SnPbK2GeSe4 (Cm) was studied in CAM-B3LYP, where its lowest photon energy hν with α ≥ 10 μm⁻¹ equals 4.222 eV, its R(589 nm) equals 18.30 %, its refractive index n (λ = 589 nm) equals 2.495, its 589 nm extinction coefficient equals 0.000, its refractive index n (λ = 193 nm) equals 2.990 and its 193 nm extinction coefficient equals 1.397.
LaScAl2O6 (P-3m1) (+0.5% uniaxial strain along [11-20]) was studied in r²SCAN, where its lowest photon energy hν with α ≥ 10 μm⁻¹ equals 5.056 eV, its R(589 nm) equals 11.26 %, its refractive index n (λ = 589 nm) equals 2.010, its 589 nm extinction coefficient equals 0.000, its refractive index n (λ = 193 nm) equals 2.238 and its 193 nm extinction coefficient equals 0.546.
AuKSe2O8 (P-1) was studied in PBE0, where its lowest photon energy hν with α ≥ 10 μm⁻¹ equals 5.069 eV, its R(589 nm) equals 8.091 %, its refractive index n (λ = 589 nm) equals 1.795, its 589 nm extinction coefficient equals 0.000, its refractive index n (λ = 193 nm) equals 1.827 and its 193 nm extinction coefficient equals 0.388.
Within r²SCAN, Cu3AgZn2Si2Te8 (C2) (+1% biaxial strain in the (010) plane) is found to have a lowest photon energy hν with α ≥ 10 μm⁻¹ of 1.458 eV, a R(589 nm) of 29.62 %, a refractive index n (λ = 589 nm) of 3.222, a 589 nm extinction coefficient of 0.697, a refractive index n (λ = 193 nm) of 1.708 and a 193 nm extinction coefficient of 2.155.
Within r²SCAN, CdKRbO2 (I4mm) ((001) in-plane biaxial strain of -1.5%) is found to have a lowest photon energy hν with α ≥ 10 μm⁻¹ of 3.180 eV, a R(589 nm) of 11.44 %, a refractive index n (λ = 589 nm) of 2.022, a 589 nm extinction coefficient of 0.004, a refractive index n (λ = 193 nm) of 1.266 and a 193 nm extinction coefficient of 0.542.
Within PBEsol, MgSn2O3 (Pmn21) ((001) in-plane biaxial strain of +2%) is found to have a lowest photon energy hν with α ≥ 10 μm⁻¹ of 1.491 eV, a R(589 nm) of 28.27 %, a 589 nm extinction coefficient of 0.781, a refractive index n (λ = 193 nm) of 1.545 and a 193 nm extinction coefficient of 1.100.
tetragonal cesium tin tribromide (lattice fixed to that of CsPbBr3) was studied in r²SCAN, where its lowest photon energy hν with α ≥ 10 μm⁻¹ equals 2.260 eV, its R(589 nm) equals 19.31 %, its refractive index n (λ = 589 nm) equals 2.482, its 589 nm extinction coefficient equals 0.423, its refractive index n (λ = 193 nm) equals 1.512 and its 193 nm extinction coefficient equals 0.514.
Within HSE06, Ga2Al2Sb3As (P3m1) is found to have a lowest photon energy hν with α ≥ 10 μm⁻¹ of 2.383 eV, a R(589 nm) of 35.17 %, a refractive index n (λ = 589 nm) of 3.902, a 589 nm extinction coefficient of 0.213, a refractive index n (λ = 193 nm) of 1.062 and a 193 nm extinction coefficient of 2.561.
Within HSE06, NiBaCl6 (R-3m) is found to have a lowest photon energy hν with α ≥ 10 μm⁻¹ of 1.678 eV, a R(589 nm) of 35.65 %, a refractive index n (λ = 589 nm) of 3.186, a 589 nm extinction coefficient of 1.510, a refractive index n (λ = 193 nm) of 1.457 and a 193 nm extinction coefficient of 0.011.
Within PBE0, NiBaS2O8 (R-3) is found to have a lowest photon energy hν with α ≥ 10 μm⁻¹ of 7.827 eV, a R(589 nm) of 5.553 %, a refractive index n (λ = 589 nm) of 1.617, a 589 nm extinction coefficient of 0.000, a refractive index n (λ = 193 nm) of 1.737 and a 193 nm extinction coefficient of 0.000.
SbVO4 (I41/a) was studied in HSE06, where its lowest photon energy hν with α ≥ 10 μm⁻¹ equals 2.187 eV, its R(589 nm) equals 34.45 %, its refractive index n (λ = 589 nm) equals 3.837, its 589 nm extinction coefficient equals 0.130, its refractive index n (λ = 193 nm) equals 2.644 and its 193 nm extinction coefficient equals 1.370.
rhombohedral perovskite LAO (+3% [0001]/[11-20] shear strain) was studied in r²SCAN, where its lowest photon energy hν with α ≥ 10 μm⁻¹ equals 5.366 eV, its R(589 nm) equals 12.79 %, its refractive index n (λ = 589 nm) equals 2.114, its 589 nm extinction coefficient equals 0.000, its refractive index n (λ = 193 nm) equals 2.418 and its 193 nm extinction coefficient equals 0.934. In the lab, unstrained LaAlO3 (R-3c) shows a refractive index of 2 (at 1240 nm, spectroscopic ellipsometry).
Within r²SCAN, TlNa2Cl5 (I4mm) is found to have a lowest photon energy hν with α ≥ 10 μm⁻¹ of 3.300 eV, a R(589 nm) of 6.236 %, a refractive index n (λ = 589 nm) of 1.666, a 589 nm extinction coefficient of 0.000, a refractive index n (λ = 193 nm) of 1.528 and a 193 nm extinction coefficient of 0.048.
CaReF6 (R-3) was studied in HSE06, where its lowest photon energy hν with α ≥ 10 μm⁻¹ equals 8.140 eV, its R(589 nm) equals 3.120 %, its refractive index n (λ = 589 nm) equals 1.429, its 589 nm extinction coefficient equals 0.000, its refractive index n (λ = 193 nm) equals 1.546 and its 193 nm extinction coefficient equals 0.019.
Within mTASK, beta-MoSi2 (P6222) (-0.5% uniaxial strain along [11-20]) is found to have a lowest photon energy hν with α ≥ 10 μm⁻¹ of 1.542 eV, a R(589 nm) of 52.59 %, a refractive index n (λ = 589 nm) of 5.769, a 589 nm extinction coefficient of 1.690, a refractive index n (λ = 193 nm) of 3.115 and a 193 nm extinction coefficient of 3.475. In experiments on unstrained MoSi2 (C11b, I4/mmm), the refractive index is 2.991 (single crystal, at 400 nm, along c, ellipsometry).
SrLi2GeSe4 (I-42m) (under 2 GPa pressure) was studied in HSE06, where its lowest photon energy hν with α ≥ 10 μm⁻¹ equals 3.877 eV, its R(589 nm) equals 17.67 %, its refractive index n (λ = 589 nm) equals 2.450, its 589 nm extinction coefficient equals 0.000, its refractive index n (λ = 193 nm) equals 2.655 and its 193 nm extinction coefficient equals 1.773.
Within r²SCAN, NbTaGd2O8 (P2) is found to have a lowest photon energy hν with α ≥ 10 μm⁻¹ of 4.622 eV, a R(589 nm) of 14.97 %, a refractive index n (λ = 589 nm) of 2.262, a 589 nm extinction coefficient of 0.000, a refractive index n (λ = 193 nm) of 2.377 and a 193 nm extinction coefficient of 1.010.
ordered Mg0.8Hg0.2O (I4/m) was studied in HSE06, where its lowest photon energy hν with α ≥ 10 μm⁻¹ equals 3.813 eV, its R(589 nm) equals 12.15 %, its refractive index n (λ = 589 nm) equals 2.070, its 589 nm extinction coefficient equals 0.000, its refractive index n (λ = 193 nm) equals 1.715 and its 193 nm extinction coefficient equals 0.514.
β-SrGeP2O8 ((001) in-plane biaxial strain of +2.4%) was studied in HSE06, where its lowest photon energy hν with α ≥ 10 μm⁻¹ equals 7.189 eV, its R(589 nm) equals 5.792 %, its refractive index n (λ = 589 nm) equals 1.634, its 589 nm extinction coefficient equals 0.000, its refractive index n (λ = 193 nm) equals 1.835 and its 193 nm extinction coefficient equals 0.005.
SnCaN2 (P4/nmm) (lattice fixed to that of CaZrN2) was studied in PBEsol, where its lowest photon energy hν with α ≥ 10 μm⁻¹ equals 2.367 eV, its R(589 nm) equals 25.07 %, its refractive index n (λ = 589 nm) equals 2.973, its 589 nm extinction coefficient equals 0.295, its refractive index n (λ = 193 nm) equals 2.180 and its 193 nm extinction coefficient equals 1.573.
Within PBEsol, FeLu3O6 (Cmc21) is found to have a lowest photon energy hν with α ≥ 10 μm⁻¹ of 2.815 eV, a R(589 nm) of 20.49 %, a refractive index n (λ = 589 nm) of 2.649, a 589 nm extinction coefficient of 0.104, a refractive index n (λ = 193 nm) of 2.272 and a 193 nm extinction coefficient of 0.858.
Within r2SCAN50, SnNa2SeTe (P21/m) (remark: doubtful) is found to have a lowest photon energy hν with α ≥ 10 μm⁻¹ of 3.391 eV and a R(589 nm) of 18.32 %.
CuCNSe (P63mc) (lattice fixed to that of CuCNS) was studied in r²SCAN, where its lowest photon energy hν with α ≥ 10 μm⁻¹ equals 3.258 eV, its R(589 nm) equals 19.14 %, its refractive index n (λ = 589 nm) equals 2.556, its 589 nm extinction coefficient equals 0.000, its refractive index n (λ = 193 nm) equals 1.490 and its 193 nm extinction coefficient equals 0.986.
Hf2PbSr3O9 (P-3m1) was studied in HSE06, where its lowest photon energy hν with α ≥ 10 μm⁻¹ equals 5.330 eV, its R(589 nm) equals 10.87 %, its refractive index n (λ = 589 nm) equals 1.984, its 589 nm extinction coefficient equals 0.000, its refractive index n (λ = 193 nm) equals 2.185 and its 193 nm extinction coefficient equals 0.209.
Within mBJ, YScCu2Te4 (P2/m) is found to have a lowest photon energy hν with α ≥ 10 μm⁻¹ of 1.529 eV, a R(589 nm) of 37.92 %, a refractive index n (λ = 589 nm) of 3.505, a 589 nm extinction coefficient of 1.513, a refractive index n (λ = 193 nm) of 1.706 and a 193 nm extinction coefficient of 1.774.
Within LDA, 2H-WSe2 (P63/mmc) (+3.38% shear strain between [1-100] and [11-20]) is found to have a lowest photon energy hν with α ≥ 10 μm⁻¹ of 1.913 eV, a R(589 nm) of 42.26 %, a refractive index n (λ = 589 nm) of 4.590, a 589 nm extinction coefficient of 0.740, a refractive index n (λ = 193 nm) of 1.815 and a 193 nm extinction coefficient of 2.380. When unstrained WSe2 (P63/mmc) is measured, the refractive index is 4.5 (at 589 nm, only one index listed).
Within HSE06, PbBPO5 (P3121) is found to have a lowest photon energy hν with α ≥ 10 μm⁻¹ of 6.425 eV, a R(589 nm) of 8.395 %, a refractive index n (λ = 589 nm) of 1.816, a 589 nm extinction coefficient of 0.000, a refractive index n (λ = 193 nm) of 2.398 and a 193 nm extinction coefficient of 0.146.
chalcopyrite magnesium silicon arsenide (+0.75% [100]/[001] shear strain) was studied in TASK, where its lowest photon energy hν with α ≥ 10 μm⁻¹ equals 3.337 eV, its R(589 nm) equals 23.71 %, its refractive index n (λ = 589 nm) equals 2.898, its 589 nm extinction coefficient equals 0.000, its refractive index n (λ = 193 nm) equals 1.894 and its 193 nm extinction coefficient equals 2.459.
Al5H9 (I4mm) was studied in r2SCAN+D3(BJ), where its lowest photon energy hν with α ≥ 10 μm⁻¹ equals 3.177 eV, its R(589 nm) equals 13.38 %, its refractive index n (λ = 589 nm) equals 2.154, its 589 nm extinction coefficient equals 0.000, its refractive index n (λ = 193 nm) equals 1.881 and its 193 nm extinction coefficient equals 1.120.
Sc6TeO12 (R-3) (under 4 GPa pressure) was studied in PBE0, where its lowest photon energy hν with α ≥ 10 μm⁻¹ equals 7.163 eV, its R(589 nm) equals 10.40 %, its refractive index n (λ = 589 nm) equals 1.952, its 589 nm extinction coefficient equals 0.000, its refractive index n (λ = 193 nm) equals 2.422 and its 193 nm extinction coefficient equals 0.033.
InMg2SbO6 (R3) (under uniaxial strain of -2% in the [0001] direction) was studied in PBEsol, where its lowest photon energy hν with α ≥ 10 μm⁻¹ equals 3.483 eV, its R(589 nm) equals 13.32 %, its refractive index n (λ = 589 nm) equals 2.149, its 589 nm extinction coefficient equals 0.000, its refractive index n (λ = 193 nm) equals 2.024 and its 193 nm extinction coefficient equals 0.699.
BiCu2LaO2Te2 (Cmm2) was studied in PBEsol, where its lowest photon energy hν with α ≥ 10 μm⁻¹ equals 1.511 eV, its R(589 nm) equals 40.47 %, its refractive index n (λ = 589 nm) equals 4.086, its 589 nm extinction coefficient equals 1.260, its refractive index n (λ = 193 nm) equals 1.482 and its 193 nm extinction coefficient equals 2.240.